Simulation summary

Mg₃Te₂S (Cc, monoclinic), +1.5% biaxial strain in the (001) plane, other dimensions held | rSCAN | calculated E_gap: 2.68 eV
ilmenite CdSnO3 (R-3) | r²SCAN0 | calculated E_gap: 3.86 eV [lab value: band gap 3.07 eV (ilmenite)]
Cu₅InP (P4/mmm, tetragonal) | HSE06 hybrid DFT | calculated E_gap: 0.00 eV
MgHg2ZnSe4 (R3m), +1.6% uniaxial strain along [0001] | HSE06 hybrid DFT | calculated E_gap: 0.89 eV
AlB₅P₅As (Pm, monoclinic), +2% uniaxial strain along [010] | GFN1-xTB (tight binding) | calculated E_gap: 0.57 eV
MgNi₂As₂ (Fmmm, orthorhombic) | HSE12 | calculated E_gap: 0.00 eV
α-SnS (Pnma), +2% biaxial strain in the (100) plane, other dimensions held | HSEsol | calculated E_gap: 1.66 eV [lab value: unstrained SnS (Pnma): band gap 1.01 eV (powder, diffuse reflectance spectroscopy)]
Ir₂CuAl (P4/mmm, tetragonal) | r2SCAN meta-GGA | calculated E_gap: 0.00 eV
1T-HfS₂ (P3̄m1, trigonal) | r²SCAN+rVV10 (remark: doubtful: two programs disagree under rev-vdW-DF2) | calculated E_gap: 1.35 eV [lab value: band gap 2.0 eV (1T layered)]
Zr₂CoNi (P2₁/m, monoclinic), +0.5% biaxial strain in the (001) plane | HSE06 hybrid DFT | calculated E_gap: 0.00 eV
InGaAl2P4 (Amm2), +0.5% biaxial strain in the (001) plane | HSE06 hybrid DFT | calculated E_gap: 2.20 eV
Ca₂V₂O₇ (P1̄, triclinic), -1.5% uniaxial strain along [010] | HSE06 hybrid DFT | calculated E_gap: 4.56 eV [lab value: unstrained Ca2V2O7 (P-1): band gap 2.67 eV (powder, UV-visible absorption edge)]
NiTaO₄ (I4̄m2, tetragonal) | HISS (remark: doubtful: a missing or small moment may come from starting with too little spin, or none) | calculated E_gap: 0.00 eV
In₂GaAs₂Sb (P3m1, trigonal), +1.6% uniaxial strain along [0001], other dimensions held | HSE12 | calculated E_gap: 0.00 eV
Sr₂AlO₃H (I4mm, tetragonal), at 12 GPa | r2SCAN meta-GGA | calculated E_gap: 4.39 eV
La₂OS₂ (P4/nmm, tetragonal) | r²SCAN+D3(BJ) | calculated E_gap: 0.33 eV
ZrRh2Pd (P4/mmm), on the lattice of TiRh2Pd | r2SCAN meta-GGA | calculated E_gap: 0.00 eV
Ga3AlN2As2 (Fmm2) | r²SCAN+D3(BJ) | calculated E_gap: 0.00 eV
Lu₂Ti₂O₇ (C2/m, monoclinic), +3% uniaxial strain along [001] | optB88-vdW | calculated E_gap: 3.51 eV
HgN₂ (C2/m, monoclinic) | HSE06 hybrid DFT | calculated E_gap: 1.49 eV
Y₂AgSn (P4/mmm, tetragonal) | HSE06 hybrid DFT | calculated E_gap: 0.00 eV
Pb2Si5C (Cmm2) | HSE06 hybrid DFT | calculated E_gap: 0.00 eV
AgCu2I4 (P-42m), -2.4% biaxial strain in the (001) plane | HSE06 hybrid DFT | calculated E_gap: 0.00 eV
LiTaRuSi (F-43m) | HSE06 hybrid DFT | calculated E_gap: 1.15 eV